* Fe2Ni4Pt3 (space group C2/m, No. 12): EAM (force field) volume 11.9 Å³/atom
* Ca2CuMg2, (11-20) thin film, about 8 Å thick, orientation given in the ordered crystal's axes, with lithium in place of the outermost calcium: DFT (PBEsol) (remark: doubtful) density of electronic states g(E) within roughly 0.2 eV on either side of the Fermi level 0.481 states/eV per atom
* Mg3InO (space group Pm-3m): SevenNet-0 (machine-learned potential) Poisson's ratio (Hill) 0.220, isotropic aggregate V_P 4.748 km/s, transverse wave speed c_T in a polycrystalline solid 2.844 km/s, Debye temperature from elastic constants 366.2 K
* BrSbSr2(001) slab (space group I4_1/amd, No. 141), film thickness 10.0 Å: DFT (PBEsol) surface energy 0.34 J m-2
* S6TiZr2, 2D form: MS2 VBM depth below vacuum 6.56 eV
* Ag4Ge2HgS7 (space group Cc, No. 9): r2SCAN meta-GGA lattice parameter a 17.63 Å, length of lattice vector b 6.815 Å, c-axis lattice parameter 10.59 Å, angle β between the conventional lattice vectors a and c 92.82 degrees; vs lab value: a = 17.455, b = 6.809, c = 10.534 Å (on the paper's own axes)
* NpSbTe (space group P4/nmm), neutral Np vacancy, 24-atom cell, from the pure elements: DFT (PBEsol) (remark: doubtful) formation energy E_f 1.67 eV
* double perovskite AlCa2O6Ta(010) slab, film thickness 5.4 Å: r²SCAN+rVV10 surface energy 1.57 J m-2
* Cu4NiPd (space group P4/mmm, No. 123): WC density of electronic states g(E) within roughly 0.2 eV on either side of the Fermi level 0.473 states/eV per atom
* HgSe4Zn3 (space group Pmn2_1, No. 31): DFT (PBEsol) bulk modulus K 61 GPa
* BiCuO3(001) slab (space group P2_1/c, No. 14), film thickness 12.6 Å: PBEsol+U VBM depth below vacuum 5.57 eV
* Al3Hf2Ni (space group R-3m, No. 166), V_Hf (q = 0) defect, 24-atom simulation cell: WC density of electronic states g(E) within roughly 0.4 eV on either side of the Fermi level 0.711 states/eV per atom
* PtW (space group Amm2, No. 38), Co_Pt defect (next to 4 Pt and 8 W), 1/18 substitution: HSE06 hybrid DFT ΔE_sub 1.79 eV
* Pd2B (space group Pnnm), In substituting for Pd, 1 in 16: DFT (PBEsol) density of electronic states g(E) within roughly 0.4 eV on either side of the Fermi level 0.239 states/eV per atom
* Co6Pd (space group P-3m1, No. 164), Pt_Co defect (site 2 of 6), 8.33% Pt-doped: vdW-DF density of electronic states g(E) within roughly 0.4 eV on either side of the Fermi level 1.112 states/eV per atom, DOS spin polarization near E_F -66.03 %, total spin magnetic moment of the cell 19.33 Bohr magnetons, highest spin magnetic moment among all atomic sites 1.928 Bohr magnetons
* Al3As2InSb2 (space group R3m, No. 160), Sb_In (q = 0) defect, 32-atom cell, chemical potentials of the pure elements: r²SCAN+rVV10 formation energy E_f 2.25 eV
* NiSi4Ti (space group C2/m, No. 12), V_Ni (q = 0) defect, 36-atom simulation cell: HSEsol density of electronic states g(E) within roughly 0.4 eV on either side of the Fermi level 0.268 states/eV per atom
* CGeMn3 (space group Pm-3m, No. 221), Zn_Ge defect, 1/7 substitution: r2SCAN meta-GGA density of electronic states g(E) within roughly 0.4 eV on either side of the Fermi level 0.481 states/eV per atom, DOS spin polarization near E_F -41.15 %, total spin magnetic moment of the cell 73.33 Bohr magnetons, highest spin magnetic moment among all atomic sites 3.338 Bohr magnetons
* C3N3V2Zr4 (space group P3m1, No. 156), Co_V defect (next to 6 N), 1/6 substitution: r2SCAN meta-GGA density of electronic states g(E) within roughly 0.4 eV on either side of the Fermi level 0.302 states/eV per atom, DOS spin polarization near E_F 11.50 %, highest spin magnetic moment among all atomic sites 2.022 Bohr magnetons
* Al3As4In3Sb2 (space group Cm, No. 8), Sb_In (q = 0) defect (next to 3 As and 1 Sb), 36-atom cell, chemical potentials of the pure elements: PET-OMAD-S (machine-learned potential) formation energy E_f 1.36 eV
* NiSi2Zr(001) slab (space group Cmcm, No. 63), film thickness 5.7 Å: r2SCAN meta-GGA surface energy 1.67 J m-2
* As3Ga5PSb (space group Cm, No. 8): PET-OMAD-S+D3(BJ) (machine-learned potential) lowest optical-branch frequency at the BZ center (negative for an imaginary mode) 53.76 1/cm
* ilmenite-type ZnGeO3 (space group R-3), Cu substituting for Ge, 1 in 8: PBEsol+DMFT maximum PM-phase persistent d-shell moment 0.476 Bohr magnetons, largest unscreened (instantaneous) d-shell local moment 0.984 Bohr magnetons
* MoS2Se2W (space group P3m1, No. 156), Sb_Se defect (next to 3 W), 12.5% Sb-doped: HSE06+D3(BJ) (remark: doubtful) total spin magnetic moment of the cell 0.500 Bohr magnetons, highest spin magnetic moment among all atomic sites 0.100 Bohr magnetons